Crystal, Symmetry, System, Method, Remark, Result, experimental value
CaFe2O4-type In2SrO4, -, -, r2SCAN+rVV10, -, formation enthalpy -2.31 eV atom⁻¹, -
Zr6ZnO, P-1, -, DFT (r2SCAN), -, mean atomic volume 19.6 Å3/atom, -
Pd5Si2 (palladium silicide), "C2/c, monoclinic", -, DFT (r2SCAN), -, mean atomic volume 14.7 Å3/atom, -
Sr8Pd23MoO32 (strontium palladium molybdenum oxide), "I-4m2, tetragonal", -, hybrid DFT (HSE06), -, mean atomic volume 12.4 Å3/atom, -
Ti6NbRh5, Immm, compare: mixture, DFT (PBEsol), -, PBEsol equilibrium volume 14.66 Å3/atom; energy of formation ΔEf (GGA-PBEsol) -0.685 eV atom⁻¹, -
BaMgO2, R-3m, -, DFT (r2SCAN), -, bulk modulus B 99 GPa, -
Ga4GeSb2Se, I-42m, interstitial S, "the study of a defect (r2SCAN, against HSE06's band edges)", -, "defect formation enthalpy at mid-gap EF under the growth conditions most favourable to the defect 2.29 eV; formation energy of the interstitial with the Fermi level at midgap, referenced to the pure element 0.76 eV", -
ludwigite-type Ni2AlO5B, -, -, r2SCAN+U, -, shear modulus 98 GPa; Young's modulus E 253 GPa, -
Mn3PdO8 (manganese palladium oxide), "R-3m, rhombohedral", -, r2SCAN+U+rVV10, -, mean atomic volume 10.7 Å3/atom, -
MnFe4Ge (manganese iron germanide), "Cmmm, orthorhombic", (100)-oriented surface, DFT (r2SCAN), -, γ_surf 1.83 J m⁻², -
YAlSe3 (yttrium aluminum selenide), "P21/c, monoclinic", (100)-oriented surface, r2SCAN+rVV10, -, γ_surf 0.42 J m⁻², -
SbN9, "P-1, triclinic", Mo-for-Sb substitution, "the study of a defect (r2SCAN+rVV10, against HSE06's band edges)", -, defect formation enthalpy at mid-gap EF under the growth conditions most favourable to the defect 1.97 eV, -
NaHoTe2 (sodium holmium telluride), "R-3m, rhombohedral", -, hybrid DFT (HSE06), 4f levels left out, calculated Eg (direct) 3.02 eV; calculated E_gap with SO coupling 1.48 eV, -
CsCuSe4, P212121, -, "the study of doping limits (r2SCAN+rVV10, against HSE06's band edges)", -, "lowest Fermi level attainable by p-type doping, referenced to the VBM -0.39 eV", -
Sb2Se2S, "R-3m, rhombohedral", -, QSGW with the vertex, -, "quasiparticle band gap from QSGW including vertex corrections 0.48 eV; minimum vertical gap Eg,dir at the vertex-corrected QSGW level 0.48 eV", "Sb2Se2S (alloy, Pnma): band gap = 1.25 eV (nanostructure, optical absorption)"
Sr3GeO5, "P4/ncc, tetragonal", -, DD-r2SCANH with spin-orbit coupling, -, minimum direct energy gap less the fundamental gap with the dielectric-dependent hybrid DD-r²SCANH 0.00 eV, -
La-Pd-Cu compound La2PdCu3, "Pmma, orthorhombic", (211)-oriented surface, DFT (r2SCAN), -, γ_surf 0.97 J m⁻², -
Tl2ZrTe3 (thallium zirconium telluride), "P21/m, monoclinic", (001)-oriented surface, DFT (r2SCAN), -, γ_surf 0.12 J m⁻², -
Pr2PtO4 (praseodymium platinum oxide), "Cmce, orthorhombic", -, "the study of doping limits (r2SCAN, against HSE06's band edges)", -, "n-type doping limit below the conduction band minimum 0.66 eV; lowest Fermi level attainable by p-type doping, referenced to the VBM 0.26 eV; doping limit (lesser of n-type and p-type) 0.26 eV", -
Mn-Ir compound MnIr4, "I4/m, tetragonal", -, DFT (r2SCAN), -, mean atomic volume 14.0 Å3/atom, -
Nb3Ir, Pm-3n, (110) surface, r2SCAN+rVV10, -, electron work function 4.06 eV, -
Y3MgN (yttrium magnesium nitride), "Pm-3m, cubic", -, DFT (r2SCAN), -, magnetic moment 0.00 μB per atom, -
BaPd3Sn, Imma, -, DFT (r2SCAN), -, bulk modulus B 69 GPa, -
δ-HfN, -, -, "RPA on RPBE's orbitals, for r2SCAN's lowest face", -, E_surf (RPA) 1.92 J m⁻², -